Calculated properties

According to rev-vdW-DF2, Ba2Ga2Al2Se7S (No. 8) has an E_form of -1.25 eV atom⁻¹.

At the r2SCAN meta-GGA level, Sr2ScO3Cl (P4/nmm) (-1.5% uniaxial strain along [110]) shows a cell length a of 4.054 Å, a c-axis lattice parameter of 14.20 Å, a ρ_calc of 4.322 g/cc, a mean nearest-neighbour distance of 2.290 Å, a minimum first-shell distance around Cl of 3.002 Å and a maximum first-shell bond length around chlorine of 3.596 Å. Experimentally, unstrained Sr2ScO3Cl (P4/nmm) has a = 4.081, c = 14.111 Å (single crystal, X-ray diffraction).

At the r2SCAN meta-GGA level, ZrTa2NbB4 (No. 25) shows a ρ(300 K) of 16.3 μΩ cm.

According to r2SCAN meta-GGA, Ni5Ag (No. 123) has a volume of 11.7 Å3/atom.

According to DFT (PBEsol), Ga2Al2BP5 (No. 160) ((10-10) biaxial strain, ε = +0.5%) has a lowest zone-center optical phonon frequency (negative if imaginary) of 64.22 cm-1.

At the r2SCAN meta-GGA level, Pb2Hg4STe5 (No. 156) (cell parameters taken from Cd2Hg4STe5) shows a mean nearest-neighbour distance of 2.785 Å and a Pb-site bond length averaged over the 4 nearest neighbours of 3.000 Å.

At the r²SCAN-L level, V4C3 (No. 12) shows a DOS within ~0.2 eV of E_F of 0.597 states/eV per atom.

According to DFT (PBEsol), Nb6Pt3CuNi2 (No. 12) (at a pressure of 20 GPa) has a lowest zone-center optical phonon frequency (negative if imaginary) of 98.70 cm-1.

According to DFT (PBEsol), Ga3BP4 (No. 38) has a lowest zone-center optical phonon frequency (negative if imaginary) of 76.01 cm-1.

According to PET-OMat-S (machine-learned potential), Nb3Ta2Mo (No. 38) has a bulk modulus B of 188 GPa.

At the HSE06 hybrid DFT level, Hf3CO2 (No. 71) ((001) biaxial strain, ε = +2%) shows a volume of 12.2 Å3/atom.

According to HSE06 hybrid DFT, Ti3Fe (No. 71) (remark: without LO-TO splitting) has a maximum zone-center phonon frequency (no LO-TO splitting) of 305 cm-1.

At the DFT (PBEsol) level, In3N2As (No. 156) shows a DOS within ~0.2 eV of E_F of 0.162 states/eV per atom.

At the r2SCAN meta-GGA level, CuAg2C3N3S3 (No. 8) (remark: without LO-TO splitting) shows a maximum zone-center phonon frequency (no LO-TO splitting) of 2203 cm-1.

At the r2SCAN meta-GGA level, InGa3P2Sb2 (No. 5) shows a calculated minimum direct energy gap of 0.868 eV.

According to BEEF-vdW, YMnIr2Al (I-4m2) (remark: not the ground state) has a magnetic moment per atom of 0.76 μB/atom.

At the DFT (PBEsol) level, Cu3RhAl4 (No. 229) shows a volume of 12.9 Å3/atom.

At the HSE12s level, TaSi (No. 109) shows a DOS within ~0.2 eV of E_F of 0.690 states/eV per atom and a ⟨v_F⟩ of 2.724 10⁵ m/s.

At the DFT (PBEsol) level, MgCu2In2S5 (No. 8) (+4.5% (010) biaxial strain, out-of-plane dimension fixed) shows an energy relative to the unstrained structure of 38.78 meV/atom and an average in-plane normal stress (+ tensile, − compressive) of 5.920 GPa.

According to r2SCAN meta-GGA, Hg3ZnSTe3 (No. 160) (+2.4% (11-20) biaxial strain, out-of-plane dimension fixed) has a mean nearest-neighbour distance of 2.627 Å, a minimum first-shell distance around S of 2.352 Å and a maximum first-shell bond length around sulfur of 2.750 Å.

According to r2SCAN meta-GGA, Mg5SSe4 (No. 139) has a volume of 19.8 Å3/atom.

At the r2SCAN meta-GGA level, HgMn3S2Te2 (No. 8) shows an electron band mass of 0.25 mₑ.

At the HSE06 hybrid DFT level, Ti2PtSi2 (No. 71) shows a volume of 14.8 Å3/atom.

At the PET-OMAD-S (machine-learned potential) level, ZrAgAl2 (No. 123) shows an E_form of -0.39 eV atom⁻¹.